Calculated properties

Q: What does r2SCAN give for Zr at the La position (Zr_La) in RuLaBa2O6 (#2) (substitution level 1/4) (remark: not the ground state)?
A: The lattice parameter a is 6.002 Å, the unit-cell edge length b is 5.982 Å, the cell length c is 5.998 Å, the average distance from the dopant site to its 6 nearest neighbors is 2.133 Å and the relative change in volume per atom is -2.831 %.

Q: What does PBEsol give for Fe3Pt2Ni (C2/m)?
A: The volume is 12.7 Å³ per atom.

Q: What does PBEsol+U give for Si at the Ti position (Si_Ti) in cubic perovskite TiSrO3 (substitution level 1/8)?
A: The calculated largest gap near EF is 2.145 eV and the calculated energy gap between occupied and unoccupied states is 2.145 eV.
In the lab, undoped TiSrO3 (Pm-3m) shows a band gap of 3.2 eV (powder, photoelectrochemical photocurrent spectrum).

Q: What does rSCAN give for Ga3As2Sb (P31m) (remark: doubtful: the gap is so narrow that the bands may be crossed or inverted)?
A: The calculated E_gap is 0.06 eV.

Q: What does revTPSS give for Mg4RhPd2Ag (R-3m)?
A: The N(E) within ~0.4 eV of EF is 0.400 states/eV per atom.

Task: estimate the HSE06 result for a (11-20)-oriented CdBaOS surface (#186) (6.3 Å thick layer).
Answer: surface energy σ 0.55 J m⁻²

Task: estimate the PBE0@PBE result for a nanosheet of ZrHf4Se10 (#12) (1L).
Answer: calculated E_gap 2.07 eV

Q: What does PET-OMat-S (machine-learned potential) give for Ca at the vanadium position (Ca_V) in D022 Al3V (#139) (substitution level 1/9)?
A: The substitution energy E_sub is 2.13 eV.

Task: estimate the HSEsol+SOC result for the (100) surface of LaIr2In2 (I4/mmm) (4.3 Å film).
Answer: vacuum work function 3.80 eV

Task: estimate the HISS result for a (0 1 0)-oriented Cd2SeTe surface (#8) (4.5 Å thick layer).
Answer: calculated lowest direct band-gap energy E_dir 3.284 eV

Task: estimate the PBEsol result for Cr2AlC (R-3m).
Answer: N(E) within ~0.4 eV of EF 0.866 states/eV per atom and highest spin moment of any atom 0.551 μB

Q: What does LDA give for the (11-20) surface of RbAlPH (P63mc) (9.9 Å film)?
A: The ionization potential is 3.61 eV.

Q: What does SevenNet-0 (machine-learned potential) give for NiGe4 (#125)?
A: The volume is 17.5 Å³ per atom.

Q: What does PBEsol give for a (11-20)-oriented BiIn3Au3Sb2 surface (#156) (6.9 Å thick layer)?
A: The surface energy σ is 0.50 J m⁻².

Task: estimate the r2SCAN result for SrCu2O3 (Cmmm).
Answer: N(E) within ~0.4 eV of EF 0.295 states/eV per atom

Q: What does BEEF-vdW give for Bi at the Sn position (Bi_Sn) in SnAuAs (#156) (substitution level 1/9)?
A: The N(E) within ~0.4 eV of EF is 0.516 states/eV per atom.